Calculated properties

* hexagonal Sc₃ZnGa₃Ge₂ in P-62m, #189: DFT (r2SCAN) lattice constant a 6.832 Å, lattice constant c 3.910 Å, density 5.827 g/cm³, mean distance to the nearest neighbour 2.638 Å, shortest distance between two atoms 2.595 Å
* Ti3Ag4 in I4/mmm: DFT-PBEsol density of states within about 0.4 eV of the Fermi level 0.661 states/eV per atom, spin polarisation near the Fermi level 7.29 %, largest spin moment on one atom 0.477 μB
* Hf3ZrTaS6Se4 in Cm: r2SCAN+D3(BJ) mean distance from Zr to its 6 nearest neighbours 2.619 Å, mean distance from Ta to its 6 nearest neighbours 2.543 Å
* hexagonal Pt₃Sn in P6₃/mmc, #194: LDA (VWN) density of states within about 0.2 eV of the Fermi level 0.601 states/eV per atom
* Ca2IrZn6 in P-3m1: PET-OMat-S (machine-learned potential) bulk modulus 64 GPa
* La2Y3ScTe6 in P-1, neutral Sc-on-Y antisite (site 1 of 2), 36-atom cell: HSE12s density of states within about 0.4 eV of the Fermi level 0.573 states/eV per atom
* tetragonal AuAgIn in I4mm, #107, In-site Mg, x_Mg = 20%: DFT-PBEsol density of states within about 0.4 eV of the Fermi level 0.291 states/eV per atom
* MgMoPd6 in P4/mmm: DFT-PBEsol density of states within about 0.4 eV of the Fermi level 0.593 states/eV per atom
* orthorhombic W₂TiMoSi₄ in Pmm2, #25, neutral vacant Ti site (next to 6 Si, 2 Ti and 4 W), 32-atom supercell: vdW-DF-cx density of states within about 0.4 eV of the Fermi level 0.491 states/eV per atom
* La2PdAgSb4 in P-4m2: LAK density of states within about 0.4 eV of the Fermi level 0.506 states/eV per atom
* orthorhombic K₇TaAs₄ in Pmn2₁, #31: DFT (r2SCAN) lattice constant a 10.23 Å, lattice constant b 9.154 Å, lattice constant c 8.319 Å; vs lab value: a = 10.173, b = 9.155, c = 8.305 Å (diffraction, on the paper's own axes)
* orthorhombic FeNiB in Pnma, #62, B-site O, 1/8 substitution: DFT (r2SCAN) lattice constant a 5.653 Å, lattice constant b 3.085 Å, lattice constant c 6.321 Å, mean distance from the doped site to its 9 nearest neighbours 2.299 Å, change in volume per atom 1.704 %
* monoclinic ordered WS₁.₅Se₀.₅ in Cm, #8, two-dimensional (2D) nanosheet, 2-layer: optB88-vdW (remark: doubtful) electron affinity 4.63 eV
* triclinic Zn₄C₄PN₇ in P1, #1: PET-OMAD-S (machine-learned potential) transverse speed of sound in a polycrystal 2.419 km/s, elastic Debye temperature 336.6 K
* MgRh2Zn3Si2 in P3m1, Bi substituting for Si (site 1 of 2), 1 in 8: DFT (r2SCAN) density of states within about 0.4 eV of the Fermi level 0.186 states/eV per atom
* Sc₂Pt₂Ga, (100) surface slab, thickness ≈ 8 Å, indices referred to the ordered cell, Al substituted for the outermost Ga: DFT (r2SCAN) theoretical band gap 0.00 eV
* cubic FeIrMnGa in F-43m, #216: DFT (r2SCAN) net moment 1.75 μB/atom
* ScAgP2Se6, S substituting for Se in a sheet, 1 in 18: hybrid DFT (HSE06) ionization energy 6.36 eV
* HfRhNi2 in P4/mmm, Mn substituting for Rh, 1 in 8: DFT-PBEsol (remark: doubtful: two programs disagree under PBEsol) net spin moment of the cell 5.092 μB
* B1 cadmium(II) oxide, neutral interstitial O, 32-atom supercell: DFT (r2SCAN) (remark: doubtful: the average over energy may be far from the value at the Fermi level itself, and can even change the other way) density of states within about 0.4 eV of the Fermi level 0.166 states/eV per atom
* monoclinic Ba₂ZnSi₂O₇ in C2/c, #15, O-site S (site 4 of 4), 1/14 substitution: DFT-PBEsol substitution energy 3.16 eV
* hexagonal CoFe in P-6m2, #187, neutral vacant Co site, supercell size: 36 atoms, chemical potential limit: Co-rich: DFT (r2SCAN) defect formation energy 1.53 eV
* tetragonal HfTi₅Ni₄Zn₂ in I4/mmm, #139: DFT-PBEsol volume 14.1 Å³/atom
* monoclinic SnGeTe in P2₁/m, #11: r2SCAN+rVV10 bulk modulus 35 GPa
* rhombohedral Y₇LuC₃N in R3m, #160: HSE12s density of states within about 0.4 eV of the Fermi level 0.522 states/eV per atom
* rhombohedral Sc₄SbAs₃O₁₂ in R3m, #160: DFT (r2SCAN) energy of formation -2.55 eV/atom
* tetragonal CsRbCd₂Sb₂ in P4mm, #99: DFT (r2SCAN) volume 36.1 Å³/atom
* HfWTi2O8, (100) film, about 10 Å thick ({100} on the underlying tetragonal axes), with S for the outermost O: hybrid DFT (HSE06) net moment 0.17 μB/atom
* stannite-type silver zinc tin sulfide, Ag-site Be, 1/8 substitution: hybrid DFT (HSE06) theoretical widest gap near the Fermi level 1.161 eV, theoretical gap between filled and empty levels 0.000 eV
* rhombohedral Sr₂SnI₆ in R-3m, #166, neutral interstitial H atom, 36-atom supercell: r2SCAN+D3(BJ) (remark: doubtful) largest spin moment on one atom 0.475 μB
* tetragonal ZrMn₂B₂ in I4/mmm, #139, (100) face, t_film = 10.1 Å: HISS net moment 1.39 μB/atom
* YRhZn, (10-10) surface slab, thickness ≈ 12 Å, indices referred to the ordered cell, Ir substituted for the outermost Rh: hybrid DFT (HSE06) density of states within about 0.2 eV of the Fermi level 0.280 states/eV per atom